Simulation summary

Lu2ScSi2 [P4/mbm] by DFT (r2SCAN) → cell volume per atom 20.9 Å3/atom
Cs12Ag6Bi5AuCl36 [P-1] by HSEsol → cell volume per atom 30.4 Å3/atom
TaSbO4F2 [C2] by DFT (r2SCAN) → cell volume per atom 13.5 Å3/atom
fluorite-type CoSi2 [Fm-3m], no spin by DFT (r2SCAN) → cell volume per atom 12.5 Å3/atom; vs lab value: CoSi2 (Fm-3m): volume = 12.87 Å³/atom (diffraction)
Fe4SiBi2 [I4/mcm] by DFT (r2SCAN) → cell volume per atom 17.0 Å3/atom
CdBe4Te5 [Pmn21] by DFT (r2SCAN) → cell volume per atom 24.8 Å3/atom
CsSc3ZrS6 [P21/m] by DFT (r2SCAN) → cell volume per atom 24.9 Å3/atom
CaZn4Se5 [P213] by r2SCAN+rVV10 → cell volume per atom 22.9 Å3/atom
In3W2Te3Se4 [P-6] by r2SCAN+rVV10 → cell volume per atom 27.9 Å3/atom
Cs4Na2La2H3F9 [Pm-3m] by DFT (r2SCAN) → cell volume per atom 20.1 Å3/atom
Ti12Cr3CuC14 [I4/m], spin-unpolarized by DFT (r2SCAN) → cell volume per atom 10.0 Å3/atom
Mn2Co5Ir13 [Cm] by DFT (r2SCAN) → cell volume per atom 13.5 Å3/atom